Crystal	Space group	Case	Theory	Remark	Formation energy from the elements [eV per atom]	measured
SnSi4C3Ge2	No. 160	-	WC	doubtful: it includes the strain energy of another functional's geometry	0.4	-
HfSiO4 (hafnium silicate)	No. 141	-	LDA	doubtful: it includes the strain energy of another functional's geometry	-3.6	formation enthalpy = -2050 kJ/mol (powder, 298 K, drop solution calorimetry)
Nb2W3	No. 69	-	PET-MAD-S 1.6 (machine-learned potential)	-	0.0	-
YLu3O6	No. 146	-	LDA	doubtful: it includes the strain energy of another functional's geometry	-3.8	-
Ge2Si2N4SO	Cm	-	WC	doubtful: it includes the strain energy of another functional's geometry	-0.9	-
In4AlGaP3As3	No. 8	-	PBEsol	-	-0.2	-
NaTaO3 (sodium tantalate)	No. 161	-	rSCAN	doubtful: it includes the strain energy of another functional's geometry	-2.9	NaTaO3 (orthorhombic perovskite, Pnma): formation enthalpy = -1378 kJ/mol (powder, 298 K, oxide melt solution calorimetry with thermochemical cycle)
In2Al3P3As2	No. 160	-	revPBE+D3(BJ)	doubtful: it includes the strain energy of another functional's geometry	-0.3	-
Ca2SnPBr3	No. 123	-	r2SCAN	-	-1.5	-
SnPbPBr	No. 10	-	PBEsol	-	-0.4	-
SnPtS4	No. 10	-	LDA	-	-0.6	-
Be6P2BiAs	No. 42	-	PBEsol	-	0.0	-
Li4Ge2Se5S	No. 1	-	r2SCAN	doubtful: it includes the strain energy of another functional's geometry	-0.9	-
LiAlS2 (lithium aluminum disulfide)	No. 160	-	PBE+D3(BJ)	doubtful: it includes the strain energy of another functional's geometry	-1.2	-
In2Ga3AlN6	No. 8	-	MACE-MPA-0 (machine-learned potential)	-	-0.4	-
NbWSe4	No. 8	2D sheet, 1 layer	MACE-MPA-0 (machine-learned potential)	doubtful: it includes the strain energy of another functional's geometry	-0.7	-
Ni2BiAsP2	P21	-	AM05	doubtful: it includes the strain energy of another functional's geometry	-0.2	-
CaPbZrHfO6	No. 160	-	PBEsol	doubtful: it includes the strain energy of another functional's geometry	-3.0	-
W4NbMoC6	No. 8	-	r2SCAN	-	-0.2	-
InGaPSb	No. 8	-	PBEsol	-	-0.1	-
monoclinic tungsten diphosphide	-	-	PET-OMAD-S (machine-learned potential)	-	-0.5	-
WMo3S6Se2	No. 6	-	PET-OMat-S+D3(BJ) (machine-learned potential)	-	-0.9	-
TaNbO5	No. 26	-	SevenNet-0+D3(BJ) (machine-learned potential)	doubtful: it relaxed to a cell whose proportions differ from the given one's by over 8%	-2.6	-
SnSi3O8	No. 12	-	PBE	-	-2.2	-
GaAlSb2	R3m	-	r2SCAN	doubtful: it includes the strain energy of another functional's geometry	-0.2	-
L10 NiCu	-	-	PET-OMat-S (machine-learned potential)	-	0.0	-
TiSnSe4O12	No. 2	-	PBE	doubtful: it includes the strain energy of another functional's geometry	-1.3	-
Nb5Se2S2	No. 12	-	PBEsol	-	-0.9	-
Ti3VO8	No. 8	-	r2SCAN	-	-3.2	-
Al3InPAs3	No. 25	-	LDA	doubtful: it includes the strain energy of another functional's geometry	-0.4	-
SnGeSc2In2Se8	No. 21	-	r2SCAN	doubtful: it includes the strain energy of another functional's geometry	-0.9	-
Sn3SiGe2C2	Cmm2	-	PBE+D3(BJ)	doubtful: it includes the strain energy of another functional's geometry	0.5	-